formula; symmetry; case; method; remark; result; experiment
delafossite silver indium oxide; -; +1.2% [11̄00] uniaxial strain; PET-OMat-S (machine-learned potential); -; cell volume per atom 15.5 Å³/atom; unstrained AgInO2 (R-3m): volume = 14.63 Å³/atom (diffraction)
trigonal Ga₂Al₄N₃As₃; P3m1; -; LDA; doubtful: it includes the strain energy of another functional's geometry; formation energy per atom -0.50 eV/atom; -
CaMgAu2Ga; F222; -; optB88-vdW; -; density of states within about 0.4 eV of the Fermi energy 0.451 states/eV per atom; -
rhombohedral Pt₄S₇Te; R3m; -; LDA; without LO-TO splitting; highest-frequency Γ mode without LO–TO splitting 353 cm-1; -
rhombohedral NbAl₄; R3̄m; -; AM05; -; cell volume per atom 16.7 Å³/atom; -
cubic NbV₂; Fd3̄m; -; vdW-DF3-opt2; -; cell volume per atom 14.9 Å³/atom; -
Ti3Ga; Cmcm; on the lattice of Ti3Si; HSE06; doubtful: the average over energy may be far from the value at the Fermi level itself, and can even change the other way; density of states within about 0.2 eV of the Fermi energy 0.358 states/eV per atom; -
cubic LiScC; F4̄3m; -1% [111] uniaxial strain; PBEsol; -; "strain energy 0.531 meV/atom; σ (uniaxial, tension positive) -1.259 GPa"; -
K2Ca2PAs; P4mm; -; PET-OMat-S (machine-learned potential); -; formation energy per atom -0.82 eV/atom; -
tetragonal Cs₂Rb₂OIBr; I4mm; -; PBEsol; -; m_e* 0.35 m_0; -
tetragonal TaRu₃In₂; P4/mmm; -; LDA; -; formation energy per atom -0.20 eV/atom; -
Ti2Se3; R-3c; -; HSE06; doubtful; calculated lowest direct bandgap 0.916 eV; -